When K3NaP2O6F2 [P-3m1] is calculated with DFT-r2SCAN, the ΔHf is -2.61 eV/atom.

We ran r2SCAN+rVV10 on Cu₂ZnSiTe₂Se₂ [P1, #1] and found that its ΔHf is -0.33 eV/atom.

We ran DFT-r2SCAN on Ti3Si [P63/mmc] and found that its ΔHf is -0.48 eV/atom.

Measurements on B4C (R-3m) find a formation enthalpy of -71.13 kJ/mol, or -0.1474 eV/atom (298 K). When boron carbide [Cm, #8] is calculated with r2SCAN+rVV10, the ΔHf is -0.13 eV/atom.

When SrCr₁₀O₁₅ [Cmce, #64] is calculated with DFT-r2SCAN, the ΔHf is -2.38 eV/atom.

When NbRh6Be5 [Immm] is calculated with DFT-r2SCAN, the ΔHf is -0.64 eV/atom.

Measurements on CuFeO2 (R-3m) find a formation enthalpy of -512.9 kJ/mol (298 K). When 3R-cuprous ferrite is calculated with r2SCAN+U+rVV10, the ΔHf is -1.27 eV/atom.

We ran DFT-r2SCAN on Ba₃PbCl₄F₄ [P4mm, #99] and found that its ΔHf is -3.23 eV/atom.

When SrCuSn₂ [Cmcm, #63] is calculated with DFT-r2SCAN, the ΔHf is -0.47 eV/atom.

We ran DFT-r2SCAN on Cu₂Al₆O₅(BO₃)₄ [Cm, #8] and found that its ΔHf is -2.71 eV/atom.

When CaGeTe₂ [P4/mmm, #123] (no spin) is calculated with r2SCAN+rVV10, the ΔHf is -0.92 eV/atom.

When ScSb (Fm-3m) is measured, the formation enthalpy is -224 kJ/mol (298 K, direct synthesis calorimetry). When rock-salt scandium antimonide [Fm3̄m, #225] is calculated with DFT-PBEsol, the ΔHf is -0.99 eV/atom.